DFT results

| compound | symmetry | expt. | method | result |
|---|---|---|---|---|
| FeCo | R-3m | FeCo (Pm-3m): volume 11.66 Å³/atom (diffraction) | MACE-MPA-0 (machine-learned potential) | cell volume per atom 11.6 A^3/atom |
| Pb4MnMo | P6222 | - | DFT (PBE) | largest on-site spin moment 3.440 μ_B |
| Al8MoTa2Ti | Imm2 | - | DFT (PBEsol) | calculated density 6.437 g/cc; average distance from each atom to its closest neighbor 2.680 angstrom; lattice parameter along the a axis 3.871 angstrom; cell parameter along the b axis 3.949 angstrom; cell length c 24.35 angstrom; ⟨d⟩ from the Mo site to its 12 NNs 2.810 angstrom |
| AuAgGa2 | Fm-3m | - | DFT (PBE) | calculated density 10.17 g/cc; average distance from each atom to its closest neighbor 2.867 angstrom; lattice parameter along the a axis 6.621 angstrom; ⟨d⟩ from the Ag site to its 8 NNs 2.867 angstrom |